## W2S2SeTe in Cm
HSE06+D3 results
calculated lowest direct band-gap energy E_dir: 1.781 eV

## LiAgMoO4 in I-4, (100) surface, 12.6 Å film
HSE06 results
calculated lowest direct band-gap energy E_dir: 4.511 eV

## SrTiF6 in R-3m, (11-20) surface, 7.2 Å film
HISS results
calculated lowest direct band-gap energy E_dir: 8.154 eV

## MgHgTe2 in Pmn2_1, orthorhombic
HISS+SOC results
calculated lowest direct band-gap energy E_dir: 1.390 eV

## KNaTl2O2 in Cm, monoclinic
SOGGA results
calculated lowest direct band-gap energy E_dir: 1.551 eV

## SnTaNbO6 in Cm, (010) surface, 7.7 Å film
HSEsol results
calculated lowest direct band-gap energy E_dir: 3.759 eV

## Na2ZrCl6 in R-3, rhombohedral
HSEsol results
calculated lowest direct band-gap energy E_dir: 4.892 eV
harmonic mean of the directional hole effective masses: 1.183 m_e

## ZrTiS4 in P2/m, monoclinic, nanosheet, 2 layers
BEEF-vdW results
calculated lowest direct band-gap energy E_dir: 0.557 eV

## (11-20) BaAgBi surface in P6_3/mmc, hexagonal, 9.8 Å film
HSEsol results
calculated lowest direct band-gap energy E_dir: 0.792 eV

## (11-20) Hf2PtNiSi2 surface in R3m, rhombohedral, 8.3 Å film
r²SCAN+rVV10 results
calculated lowest direct band-gap energy E_dir: 0.234 eV

## (010) Y2LuScO6 surface in P2_1/c, monoclinic, 10.9 Å film
r²SCAN+D3(BJ)-ATM results
calculated lowest direct band-gap energy E_dir: 3.816 eV

## TlSe-type InGaSe2 in I4/mcm, (100) surface, 4.1 Å film
LDA results
remark: doubtful: the gap is so narrow that the bands may be crossed or inverted
calculated lowest direct band-gap energy E_dir: 0.162 eV

## (100) MgZn2WN4 surface in I-42m, tetragonal, 11.7 Å film
HISS results
calculated lowest direct band-gap energy E_dir: 1.731 eV

## CdSnO3 in Pnma, orthorhombic
MS0 results
calculated lowest direct band-gap energy E_dir: 1.453 eV
observed: optical gap 3.0 eV (at an unstated temperature)

## (10-10) Tl2ZrF6 surface in P-3m1, trigonal, 15.8 Å film
AM05 results
calculated lowest direct band-gap energy E_dir: 5.358 eV

## PtSnMoS6 in P312, sheet, 3 layers
HSE06 results
calculated lowest direct band-gap energy E_dir: 0.392 eV